Simulation summary

Q: What does evGW0@PBEsol give for NaGaGeO4 (I-4)?
A: The calculated lowest direct band-gap energy E_dir is 6.428 eV.

Q: What does MS-B86bl give for TiAuZnGa (Pmmm)?
A: The ΔEf is -0.43 eV per atom.

Q: What does PET-OMAD-S (machine-learned potential) give for tetragonal YPd5Ge (P4/mmm, No. 123)?
A: The G_Hill is 56.97 GPa, the Hill Young's modulus EH is 151.1 GPa, the C11 is 208.6 GPa, the C12 is 122.1 GPa, the C13 is 106.9 GPa and the C33 is 214.4 GPa.

Task: estimate the PBEsol+SOC result for tetragonal ScAu2Sn (P4/mmm, No. 123).
Answer: electronic density of states near the Fermi level (within about 0.2 eV) 0.563 states/eV per atom and average vF 6.269 10⁵ m/s

Task: estimate the SCAN+rVV10 result for Ni3InAl2 (P4/mmm).
Answer: calculated band-gap energy 0.00 eV

Task: estimate the MACE-MPA-0 (machine-learned potential) result for tetragonal Mg4Bi2O (I4/mmm, No. 139).
Answer: lowest zone-centre optic mode frequency (negative when imaginary) 54.74 cm⁻¹

Task: estimate the PET-OMAD-S (machine-learned potential) result for rhombohedral CsYSSe (R3m, No. 160).
Answer: G_Hill 25.31 GPa, Hill Young's modulus EH 62.94 GPa, C11 72.53 GPa, C12 24.24 GPa, C13 21.78 GPa and C33 88.56 GPa

Task: estimate the hybrid DFT (HSE06) result for trigonal BaCu2GeS4 (P3121, No. 152) (ε_biax = -0.8% in the (0001) plane).
Answer: calculated lowest direct band-gap energy E_dir 2.444 eV
Measurements on unstrained BaCu2GeS4 (P3121) find a band gap of 2.47 eV (powder).